As measured, unstrained MnO (Fm-3m) has a volume of 10.96 Å³/atom (diffraction). At the rigid-ion Morse (force field) level, MnO (R-3m) (-1% uniaxial strain along [11-20]) shows a cell volume per atom of 11 Å³/atom. At the EAM (force field) level, FeCoNi (P3m1) shows a cell volume per atom of 11 Å³/atom. At the r2SCAN meta-GGA level, Ir₃Pb₂Se₂ (R-3m) (remark: doubtful) shows a cell volume per atom of 21 Å³/atom. In experiments on unstrained LiFePO4 (Pnma), the volume is 10.41 Å³/atom (diffraction). According to DFT (PBEsol), LiFePO4 (Pnma) (+0.5% uniaxial strain along [100]) (remark: not the ground state) has a cell volume per atom of 10 Å³/atom. According to PET-MAD-S 1.6 (machine-learned potential), ordered Cd₀.₂₅Zn₀.₇₅O (Pm) (under biaxial strain of -3% in the (001) plane) has a cell volume per atom of 12 Å³/atom. According to MACE-MPA-0 (machine-learned potential), HfSi₃O₈ (C2/m) has a cell volume per atom of 9 Å³/atom. Experiment gives CoGa (Pm-3m) a volume of 11.92 Å³/atom (diffraction). According to r2SCAN meta-GGA, B2 CoGa (Pm-3m) has a cell volume per atom of 12 Å³/atom. According to DFT (PBE), AgInSn (Cm) (under biaxial strain of +1% in the (010) plane) has a cell volume per atom of 24 Å³/atom.